Computed values

BiTeF (space group P63mc) by PET-MAD-S 1.6+D3(BJ) (machine-learned potential) -> volume 27.1 Å^3/atom
rhombohedral LuRbAsI (space group R3m) by PBE+D3(BJ) -> single-crystal elastic constant C13 17.54 GPa, single-crystal elastic constant C33 53.74 GPa, single-crystal elastic constant C44 17.80 GPa, Poisson's ratio (Voigt–Reuss–Hill average) 0.258, longitudinal wave speed c$_L$ in a polycrystal 3.082 km s⁻¹, S-wave velocity of the polycrystalline material 1.761 km s⁻¹
perovskite-type Rh$_3$YB by PET-OMat-S (machine-learned potential) -> volume 14.8 Å^3/atom; vs experiment: volume 14.44 Å³/atom (diffraction)
trigonal AlIn$_5$As$_6$ (space group P3m1), under biaxial strain of -2.25% in the (0001) plane, other dimensions fixed by PET-MAD-S 1.6+D3(BJ) (machine-learned potential) -> energy relative to the unstrained structure 12.89 meV atom⁻¹, mean in-plane normal stress in the tension-positive convention -3.555 GPa
tetragonal Ti$_2$ZrSr$_3$O$_9$ (space group P4/mmm), biaxial ε$_∥$ = +2%, (110) plane by DFT (PBEsol) -> volume 13.0 Å^3/atom
rhombohedral PbCaF$_4$ (space group R$\bar{3}$m), biaxial ε$_∥$ = +1%, (0001) plane by DFT (PBEsol) -> volume 15.3 Å^3/atom
orthorhombic Al$_3$P$_2$As (space group Imm2) by DFT (PBEsol) -> direction-averaged hole mass m$_h$ (harmonic mean) 0.308 m₀, G$_{VRH}$ 43.62 GPa, Young's modulus (Voigt–Reuss–Hill average) 111.1 GPa
tetragonal RuTiBa$_2$O$_6$ (space group P4/mmm) by rVV10 (remark: doubtful) -> largest single-site spin moment (m$_{max}$) 0.433 μ_B
anti-NiAs-type NbN, biaxial ε$_∥$ = +2%, (0001) plane by DFT (PBEsol) -> minimum optical phonon frequency ω$_{min}$ at the Γ point (imaginary modes negative) 154.6 cm-1
orthorhombic SiC (space group Pmm2), biaxial ε$_∥$ = -1.2%, (010) plane by r2SCAN meta-GGA (remark: doubtful) -> energy relative to the unstrained structure 3.967 meV atom⁻¹
monoclinic Nb$_3$TaSi$_3$Ge (space group Pm) by DFT (PBEsol) -> density ρ 7.990 g/cm3, mean NN distance 2.591 Å, unit-cell parameter a 5.021 Å, b-axis length 3.327 Å, unit cell dimension c 7.671 Å, lattice angle β of the conventional cell 90.02 degrees
monoclinic Zn$_3$MgO$_4$ (space group Pm) by DFT (PBE) (remark: doubtful: it includes the strain energy of another functional's geometry) -> formation enthalpy -1.67 eV/atom